[r²SCAN] In2S in C2/m, #12: unit-cell parameter a = 13.28 angstrom, b = 3.886 angstrom, cell parameter along the c axis = 6.222 angstrom, density = 5.550 g/cm3, average nearest-neighbour interatomic distance = 2.682 angstrom, conventional unit cell angle β = 102.7 deg [experiment: In2S (phase not stated): density 5.9 g/cm³]
[HSE06+D3] CI2Sc2 in P-3m1, #164: unit-cell parameter a = 3.632 angstrom, cell parameter along the c axis = 10.20 angstrom, density = 5.069 g/cm3, average nearest-neighbour interatomic distance = 2.613 angstrom, shortest Sc–X distance (X any atom) = 2.405 angstrom
[r²SCAN] Au2Se4SnSr in I222, #23, pressurized to 2 GPa: unit-cell parameter a = 6.785 angstrom, b = 7.773 angstrom, cell parameter along the c axis = 8.161 angstrom, density = 7.069 g/cm3, average nearest-neighbour interatomic distance = 2.544 angstrom, min. Sr–1NN distance = 3.163 angstrom
[HSE06] Cl4HLi5 in I4/mmm, #139: unit-cell parameter a = 3.532 angstrom, cell parameter along the c axis = 24.96 angstrom, density = 1.893 g/cm3, average nearest-neighbour interatomic distance = 2.302 angstrom, min. H–1NN distance = 2.046 angstrom, maximum first-shell bond length around hydrogen = 2.046 angstrom
[r²SCAN] BaCa2Ga2Zn2 in R-3m, #166: unit-cell parameter a = 4.599 angstrom, cell parameter along the c axis = 30.85 angstrom, density = 4.299 g/cm3, average nearest-neighbour interatomic distance = 2.897 angstrom
[GGA-PBEsol] B2 MnPd, biaxially strained by -3% in the (111) plane (remark: not the ground state): unit-cell parameter a = 3.032 angstrom, density = 9.628 g/cm3, average nearest-neighbour interatomic distance = 2.594 angstrom, min. Mn–1NN distance = 2.594 angstrom, maximum first-shell bond length around manganese = 2.719 angstrom, perpendicular strain ε⊥ along the (111) normal = 2.308 % [experiment: unstrained MnPd (β, CsCl type, Pm-3m): a = 3.16 Å (approximate)]
[r2SCAN+D3(BJ)] CN2OSe2 in P212121, #19, pressurized to 2 GPa: unit-cell parameter a = 4.354 angstrom, b = 8.253 angstrom, cell parameter along the c axis = 10.81 angstrom, density = 3.659 g/cm3, average nearest-neighbour interatomic distance = 1.535 angstrom, min. C–1NN distance = 1.165 angstrom
[GGA-PBEsol] Co4Ir2MoTa in Cmmm, #65, uniaxially strained by +1.5% along [001]: unit-cell parameter a = 7.243 angstrom, b = 7.373 angstrom, cell parameter along the c axis = 3.755 angstrom, density = 14.85 g/cm3, average nearest-neighbour interatomic distance = 2.566 angstrom, min. Co–1NN distance = 2.548 angstrom
[r²SCAN] V2Co4PtGeSi4 in I4mm, at 7.5 GPa: unit-cell parameter a = 3.763 angstrom, cell parameter along the c axis = 19.24 angstrom, density = 8.746 g/cm3, average nearest-neighbour interatomic distance = 2.391 angstrom, min. Pt–1NN distance = 2.647 angstrom, maximum first-shell bond length around platinum = 2.700 angstrom
[GGA-PBEsol] Cr5Ir in P4/mmm, #123, biaxially strained by -3% in the (001) plane: unit-cell parameter a = 2.732 angstrom, cell parameter along the c axis = 9.161 angstrom, density = 10.98 g/cm3, average nearest-neighbour interatomic distance = 2.429 angstrom, min. Cr–1NN distance = 2.392 angstrom, maximum first-shell bond length around chromium = 2.822 angstrom
[HSE06] ramsdellite TiO2 in Pnma, +3% uniaxial strain along [010]: unit-cell parameter a = 9.379 angstrom, b = 3.043 angstrom, cell parameter along the c axis = 4.856 angstrom, density = 3.828 g/cm3, average nearest-neighbour interatomic distance = 1.886 angstrom, min. Ti–1NN distance = 1.869 angstrom [experiment: TiO2 (Pnma): a = 9.459, b = 2.958, c = 4.902 Å (diffraction, on the paper's own axes); unstrained TiO2 (TiO2-R (ramsdellite), Pnma): density 3.87 g/cm³]
[r²SCAN] PRu in Pnma, #62, pressurized to 12 GPa: unit-cell parameter a = 5.442 angstrom, b = 3.091 angstrom, cell parameter along the c axis = 6.082 angstrom, density = 8.572 g/cm3, average nearest-neighbour interatomic distance = 2.320 angstrom, min. P–1NN distance = 2.320 angstrom [experiment: PRu (Pnma) at ambient pressure: density 8.194 g/cm³ (x-ray); PRu (orthorhombic Pnma): a = 5.524, c = 6.128 Å (300 K, powder XRD, on the paper's own axes)]